1. intermetallic SrAu₂ZnSn [I4̄m2]: PET-MAD-S 1.6 (machine-learned potential) bulk modulus B 70 GPa
2. Sn₃S₄Se₂ [C2/m]: HSE06+D3(BJ) bulk modulus B 41 GPa
3. Si3GeS4Se4 [P1]: PET-OMat-S (machine-learned potential) bulk modulus B 20 GPa
4. molybdenum phosphide (MoP₂) [C2/m]: HSE06 bulk modulus B 204 GPa; vs expt.: MoP2 (Cmc21): bulk modulus = 238 GPa (equation-of-state fit to compression data)
5. GaIn₂PSb₂ [P3m1]: GGA-PBEsol bulk modulus B 51 GPa
6. intermetallic PdCu₄ [I4/m]: HSE06 bulk modulus B 136 GPa
7. intermetallic LaYPt₂ [Amm2]: MACE-MPA-0 (machine-learned potential) bulk modulus B 87 GPa
8. titanium molybdenum antimonide (Ti₅MoSb₂) [P4̄m2]: PET-OMat-S (machine-learned potential) bulk modulus B 129 GPa
9. TiSiC2 [P3m1]: PET-OMAD-S (machine-learned potential) bulk modulus B 180 GPa
10. Al₃PO₇ [R3m]: BEEF-vdW bulk modulus B 169 GPa
11. strontium zinc fluoride (SrZnF₅) [C2/c]: GGA-PBEsol bulk modulus B 62 GPa
12. half-Heusler ZnNaSb [F4̄3m]: GGA-PBEsol bulk modulus B 44 GPa